Simulation summary

Q: What does GGA-PBE give for face-centered cubic Au?
A: The density of states within about 0.2 eV of the Fermi level is 0.281 states/eV per atom, the mean Fermi velocity is 13.51 10⁵ m/s, the shear modulus (Hill average) is 20.62 GPa, the Young's modulus (Hill average) is 59.07 GPa, the elastic constant C11 is 162.2 GPa and the elastic constant C12 is 137.9 GPa.
Measurements on it find a shear modulus of 27 GPa, a Young's modulus of 81 GPa (fcc), a C11 of 186 GPa (fcc) and a C12 of 161 GPa (single crystal, 298 K).

Q: What does revTPSS give for tetragonal CaPb$_{2}$S$_{6}$Sr (space group I$\bar{4}$2m, no. 121)?
A: The theoretical band gap is 0.00 eV.

Task: estimate the SevenNet-l3i5 (machine-learned potential) result for tetragonal Ni$_{2}$ScV (space group P4/mmm, no. 123).
Answer: volume 14.1 Å³/atom

Task: estimate the GGA-PBE result for monoclinic Al$_{2}$InN$_{3}$ (space group Cm, no. 8) ((100)-plane biaxial strain: +0.8%).
Answer: longest distance from Al to its first shell of neighbours 1.991 Å and strain normal to the (100) plane -0.607 %

Task: estimate the PBE+D3(BJ) result for orthorhombic AgClPSb (space group Amm2, no. 38) (at p = 4.5 GPa).
Answer: density of states within about 0.2 eV of the Fermi level 0.188 states/eV per atom

Task: estimate the GGA-PBE result for an isolated sheet of S$_{4}$SnTi.
Answer: lattice constant a 3.549 Å, lattice constant b 6.300 Å, mean distance to the nearest neighbour 2.485 Å, height between the outermost atoms 2.905 Å, shortest distance from S to its first shell of neighbours 2.454 Å and longest distance from S to its first shell of neighbours 2.625 Å

Task: estimate the HSE06@PBE result for orthorhombic HfO$_{4}$Zr (space group Cmmm, no. 65) (under uniaxial strain of +3% in the [100] direction, other dimensions fixed).
Answer: theoretical smallest direct gap 5.484 eV

Q: What does PET-MAD-S 1.6 (machine-learned potential) give for orthorhombic C$_{3}$Ge$_{2}$Si$_{5}$ (space group Imm2, no. 44) (+3% [001] uniaxial strain)?
A: The volume is 13.8 Å³/atom.

Q: What does PBEsol0 give for tetragonal BaO$_{3}$Ti (space group P4mm, no. 99)?
A: The theoretical smallest direct gap is 4.329 eV.
As measured, it has a smallest direct gap of 3.13 eV (tetragonal, single crystal, 298 K, from k^2 extrapolation, optical absorption edge).

Task: estimate the PBE0@PBE result for triclinic HfS$_{8}$Zr$_{3}$ (space group P1, no. 1).
Answer: theoretical smallest direct gap 2.686 eV

Task: estimate the mBJ result for trigonal AlAs$_{3}$Ga$_{2}$ (space group P3m1, no. 156).
Answer: theoretical smallest direct gap 1.471 eV

Task: estimate the GGA-PBEsol result for rhombohedral CoRuSi$_{4}$ (space group R$\bar{3}$m, no. 166) (at p = 3 GPa).
Answer: change in volume -1.538 %

Q: What does PBE+D3(BJ) give for hexagonal BGaNP (space group P$\bar{6}$m2, no. 187) ((0001)-plane biaxial strain: +0.5%)?
A: The lattice constant a is 3.217 Å, the lattice constant c is 6.947 Å, the density is 3.348 g/cm³, the mean distance to the nearest neighbour is 1.857 Å, the shortest distance from B to its first shell of neighbours is 1.857 Å and the longest distance from B to its first shell of neighbours is 1.857 Å.

Q: What does BLYP give for orthorhombic Si$_{4}$Ti$_{2}$VZr (space group Pmmm, no. 47)?
A: The density of states within about 0.2 eV of the Fermi level is 0.670 states/eV per atom.

Task: estimate the HSE06@PBE result for Sr3MgPtO6 (space group R-3c) (+1.6% uniaxial strain along [1-100]).
Answer: theoretical band gap 4.56 eV

Task: estimate the r2SCAN meta-GGA result for cubic AlIr$_{3}$ (space group Pm$\bar{3}$m, no. 221).
Answer: formation energy -0.37 eV/atom

Q: What does DFT-LDA give for orthorhombic BrCuHgS (space group Pmma, no. 51)?
A: The theoretical smallest direct gap is 0.822 eV.

Q: What does GGA-PBE give for an isolated sheet of SSeZr (remark: doubtful)?
A: The electron affinity is 5.58 eV.

Task: estimate the DFT-LDA result for cubic C$_{3}$NNb$_{4}$ (space group Pm$\bar{3}$m, no. 221).
Answer: volume 10.8 Å³/atom

Q: What does AM05 give for trigonal AgCoCu (space group P3m1, no. 156) (shear strain of +4.5% between the [11$\bar{2}$0] and [0001] directions)?
A: The net magnetic moment is 0.00 μB/atom.

Task: estimate the PET-OMat-S (machine-learned potential) result for Hg2Zn2S3Se (space group P3m1).
Answer: shear modulus (Hill average) 21.60 GPa, Young's modulus (Hill average) 57.07 GPa, elastic constant C11 76.61 GPa, elastic constant C12 38.43 GPa, elastic constant C13 36.52 GPa and elastic constant C33 106.0 GPa

Task: estimate the PET-OMat-S (machine-learned potential) result for cubic MgO (space group Fm$\bar{3}$m, no. 225) (at p = 1.5 GPa).
Answer: volume 9.5 Å³/atom
As measured, MgO (Fm-3m) at ambient pressure has a volume of 9.34 Å³/atom (diffraction).

Q: What does rev-vdW-DF2 give for trigonal HfSSe (space group P3m1, no. 156)?
A: The elastic constant C33 is 38.63 GPa and the elastic constant C44 is 11.12 GPa.

Task: estimate the PET-MAD-S 1.6 (machine-learned potential) result for trigonal AsGa$_{3}$P$_{2}$ (space group P3m1, no. 156) (at p = 2 GPa).
Answer: volume 20.5 Å³/atom

Task: estimate the GGA-PBE result for a sheet of In2TeSe (-2% biaxial strain in its plane) (remark: without LO-TO splitting).
Answer: highest zone-center phonon frequency 210 cm-1

Task: estimate the rigid-ion Morse (force field) result for cobalt blue (Al$_{2}$CoO$_{4}$) ((001)-plane biaxial strain: +1.2%).
Answer: energy relative to the unstrained cell 1.733 meV/atom and mean in-plane stress, positive in tension 2.429 GPa

Task: estimate the GFN1-xTB (tight binding) result for hexagonal NbS$_{2}$Se$_{2}$W (space group P$\bar{6}$m2, no. 187) ((0001)-plane biaxial strain: +3%).
Answer: density of states within about 0.2 eV of the Fermi level 0.801 states/eV per atom, energy relative to the unstrained cell 13.05 meV/atom and mean in-plane stress, positive in tension 4.025 GPa

Task: estimate the GGA-PBE result for Al3Cu5 (space group P2/m).
Answer: density of states within about 0.2 eV of the Fermi level 0.236 states/eV per atom

Q: What does r2SCAN+rVV10 give for trigonal B$_{2}$NP (space group P$\bar{3}$m1, no. 164)?
A: The formation energy is 1.23 eV/atom.

Task: estimate the GGA-PBEsol result for monoclinic Ge$_{2}$Ni$_{3}$PtSi$_{2}$ (space group Pm, no. 6) (+1% [001] uniaxial strain).
Answer: density of states within about 0.2 eV of the Fermi level 0.309 states/eV per atom, energy relative to the unstrained cell 0.509 meV/atom and uniaxial stress, positive in tension 1.288 GPa

Q: What does GGA-PBEsol give for Ti2Nb2VN5 (space group I4mm) (+2% biaxial strain in the (100) plane, other dimensions held) (remark: doubtful)?
A: The energy relative to the unstrained cell is 15.56 meV/atom.

Task: estimate the PET-OMAD-S+D3(BJ) (machine-learned potential) result for SbI3 (space group P-31m).
Answer: elastic constant C44 8.26 GPa and Poisson's ratio (Hill average) 0.293